formula & symmetry & system & functional & remark & result & observed \\
\hline
Rb$_2$GeF$_6$ & #9 & - & DFT-r2SCAN & - & net spin moment 0.00 Bohr magnetons per atom & - \\
NbPdS$_3$ & #11 & - & r²SCAN+rVV10 & - & volume per atom 18.3 Å³/atom & - \\
Ca2Al5F19 & P21/m & - & DFT-r2SCAN & - & net spin moment 0.00 Bohr magnetons per atom & - \\
LiFeSe$_2$ & #33 & - & r²SCAN+rVV10 & - & B$_0$ 39 GPa & - \\
Fe$_2$RuPdP$_4$ & #194 & - & r²SCAN+rVV10 & - & formation energy per atom -0.16 eV atom⁻¹ & - \\
CsMoO$_3$F & #100 & - & HSE06 with spin-orbit coupling & - & computed E$_{gap}$ 2.87 eV & - \\
rhombohedral Al$_4$C$_3$ & #166 & - & diffusion Monte Carlo on cohesion (with LDA's fixed nodes, against r²SCAN) & - & ΔE$_{coh}$ (DMC − DFT) -0.01 eV atom⁻¹ & - \\
Sr$_3$GeBr$_2$ & #71 & - & r²SCAN+rVV10 & - & D$_{calc}$ 4.12 g cm⁻³; energy above the convex hull of competing phases -11 meV/atom; cohesive energy 3.70 eV atom⁻¹ & - \\
TiCF$_7$ & #139 & - & r²SCAN+U+rVV10 & - & volume per atom 12.2 Å³/atom & - \\
Mo$_3$TcN$_4$ & #186 & - & DFT-r2SCAN & - & volume per atom 10.0 Å³/atom & - \\
BiNi$_2$AlO$_6$ & #4 & - & r²SCAN+U+rVV10 & - & computed lowest direct bandgap 0.52 eV & - \\
TiNb$_4$Te$_2$Se$_6$ & #194 & (0001)-oriented surface, alternate slab termination & DFT-PBEsol & - & γ$_{surf}$ 0.78 J/m² & - \\
Pd2VSe6 & P-3m1 & - & DFT-r2SCAN & the magnetic order is undecided & net spin moment 0.12 Bohr magnetons per atom & - \\
Sr$_4$ZrN$_4$ & #2 & spin-restricted & DFT-r2SCAN & - & D$_{calc}$ 4.65 g cm⁻³; cohesive energy 4.69 eV atom⁻¹ & - \\
TiGe$_2$N$_4$ & #11 & - & the learned potential PET-MAD, at its own relaxed structure and not DFT's & - & MLIP-relaxed volume 12.83 Å³/atom; MLIP formation energy (MLIP-relaxed structures) -0.598 eV atom⁻¹; ΔE$_{MLIP}$ vs. competing phases (all phases MLIP-relaxed) 77 meV/atom & - \\
Cr2O3 & R-3c & - & DFT-r2SCAN & - & shear modulus μ 118.2 GPa; Young's modulus E 304 GPa & shear modulus 123.2 GPa (α-Al2O3 type (trigonal), single crystal, 293 K, Hill average, ultrasonic pulse), Young's modulus 314 GPa (experimental value quoted through Pina et al.) \\
RaCN$_2$ & #140 & - & DFT-r2SCAN & - & shear modulus μ 25 GPa; Young's modulus E 66 GPa & - \\
BaPdO$_2$ & #62 & - & HSEsol & - & formation energy per atom -1.80 eV atom⁻¹ & - \\
Mg$_3$WP$_4$ & #29 & - & r²SCAN+rVV10 & - & D$_{calc}$ 4.17 g cm⁻³; energy above the convex hull of competing phases 84 meV/atom; cohesive energy 4.09 eV atom⁻¹ & - \\
Hf$_3$AlN & #63 & - & derived from VASP (SCAN) and from the RPA on formation and cohesion (on r²SCAN's orbitals) & - & absolute difference between the RPA and DFT formation energies 0.06 eV atom⁻¹ & - \\
Ni$_3$Fe$_2$SnO$_8$ & #10 & - & r²SCAN+U & - & maximum local magnetic moment 3.69 μB; spontaneous magnetization 0.00 T; lowest energy among non-FM spin configurations, referenced to FM -111.3 meV per magnetic atom & - \\
Pb$_2$ZrO$_5$ & #14 & - & r²SCAN+rVV10 & - & D$_{calc}$ 8.54 g cm⁻³; energy above the convex hull of competing phases 58 meV/atom; cohesive energy 5.39 eV atom⁻¹ & - \\
Ba$_2$Ni$_{17}$ & #166 & (10$\bar{1}$1)-oriented surface & DFT-r2SCAN & - & γ$_{surf}$ 1.19 J/m² & - \\
YFeIr & Imma & - & DFT-r2SCAN & - & shear modulus μ 64 GPa; Young's modulus E 168 GPa & - \\